First-principles data

| formula | symmetry | functional | result | measured |
|---|---|---|---|---|
| CsK₂Sc(PO₄)₂ | No. 164 | DFT-r2SCAN | unsigned quadrupole coupling constant (QCC) of K 0.446 MHz; position of the highest-frequency peak in the potassium NQR spectrum 0.223 MHz; principal component of the electric field gradient at the scandium site 1.45 ×10²¹ V/m²; scandium electric field gradient (EFG) asymmetry parameter 0.00; unsigned quadrupole coupling constant (QCC) of Sc 7.73 MHz; position of the highest-frequency peak in the scandium NQR spectrum 1.66 MHz | - |
| K₂LiRhBr₆ | No. 164 | r2SCAN+rVV10 | unsigned quadrupole coupling constant (QCC) of Li 0.020 MHz; position of the highest-frequency peak in the lithium NQR spectrum 0.010 MHz; principal component of the electric field gradient at the rhodium site 0.75 ×10²¹ V/m²; rhodium electric field gradient (EFG) asymmetry parameter 0.00; principal component of the electric field gradient at the bromine site 37.1 ×10²¹ V/m²; bromine electric field gradient (EFG) asymmetry parameter 0.09 | - |
| TiPt₆Zn | No. 123 | DFT-r2SCAN | unsigned quadrupole coupling constant (QCC) of Zn 2.76 MHz; position of the highest-frequency peak in the zinc NQR spectrum 0.827 MHz | - |
| CrAsSe | P213 | DFT-r2SCAN | unsigned quadrupole coupling constant (QCC) of As 262 MHz; position of the highest-frequency peak in the arsenic NQR spectrum 131 MHz; principal component of the electric field gradient at the selenium site 24.0 ×10²¹ V/m²; selenium electric field gradient (EFG) asymmetry parameter 0.00 | - |
| CaBi₂O₄ | No. 166 | r2SCAN+rVV10 | unsigned quadrupole coupling constant (QCC) of Bi 948 MHz; position of the highest-frequency peak in the bismuth NQR spectrum 158 MHz | - |
| RbLaHg₂Br₈ | No. 2 | r2SCAN+rVV10 | unsigned quadrupole coupling constant (QCC) of La 31.0 MHz; position of the highest-frequency peak in the lanthanum NQR spectrum 6.51 MHz | - |
| dolomite CaMg(CO₃)₂ | No. 148 | DFT-r2SCAN | unsigned quadrupole coupling constant (QCC) of Mg 0.910 MHz; position of the highest-frequency peak in the magnesium NQR spectrum 0.273 MHz; principal component of the electric field gradient at the carbon site 3.16 ×10²¹ V/m²; carbon electric field gradient (EFG) asymmetry parameter 0.00; principal component of the electric field gradient at the oxygen site 12.3 ×10²¹ V/m²; oxygen electric field gradient (EFG) asymmetry parameter 0.93 | quadrupole coupling 0.9 MHz (for Mg, for ²⁵Mg, by magic-angle-spinning NMR) |
| K2Zr3OF12 | R-3m | DFT-r2SCAN | unsigned quadrupole coupling constant (QCC) of O 0.060 MHz; position of the highest-frequency peak in the oxygen NQR spectrum 0.018 MHz | - |
| NbRh3In2 | P4/mmm | DFT-r2SCAN | unsigned quadrupole coupling constant (QCC) of In 63.6 MHz; position of the highest-frequency peak in the indium NQR spectrum 10.6 MHz | - |
| Sr₂MgAu₃In₄ | No. 115 | DFT-r2SCAN | unsigned quadrupole coupling constant (QCC) of Mg 4.01 MHz; position of the highest-frequency peak in the magnesium NQR spectrum 1.20 MHz | - |
| La₃PdIn₅ | No. 189 | DFT-r2SCAN | unsigned quadrupole coupling constant (QCC) of Pd 6.03 MHz; position of the highest-frequency peak in the palladium NQR spectrum 1.81 MHz | - |
| CsEuZnTe₃ | No. 63 | r2SCAN+rVV10 | unsigned quadrupole coupling constant (QCC) of Zn 8.17 MHz; position of the highest-frequency peak in the zinc NQR spectrum 2.39 MHz | - |
| LaAuZn | No. 187 | DFT-r2SCAN | unsigned quadrupole coupling constant (QCC) of Zn 27.4 MHz; position of the highest-frequency peak in the zinc NQR spectrum 8.22 MHz | - |
| RbKMnCl4 | P21/m | r2SCAN+U+rVV10 | unsigned quadrupole coupling constant (QCC) of K 1.59 MHz; position of the highest-frequency peak in the potassium NQR spectrum 0.850 MHz; principal component of the electric field gradient at the manganese site 1.45 ×10²¹ V/m²; manganese electric field gradient (EFG) asymmetry parameter 0.41; unsigned quadrupole coupling constant (QCC) of Mn 11.5 MHz; position of the highest-frequency peak in the manganese NQR spectrum 3.36 MHz | - |
| Sr₂MgPt₃Zn₄ | No. 115 | DFT-r2SCAN | unsigned quadrupole coupling constant (QCC) of Mg 3.08 MHz; position of the highest-frequency peak in the magnesium NQR spectrum 0.924 MHz | - |
| tetragonal Rb₂KInF₆ | - | DFT-r2SCAN | unsigned quadrupole coupling constant (QCC) of K 0.212 MHz; position of the highest-frequency peak in the potassium NQR spectrum 0.106 MHz; principal component of the electric field gradient at the indium site 0.77 ×10²¹ V/m²; indium electric field gradient (EFG) asymmetry parameter 0.00; unsigned quadrupole coupling constant (QCC) of In 14.4 MHz; position of the highest-frequency peak in the indium NQR spectrum 2.40 MHz | - |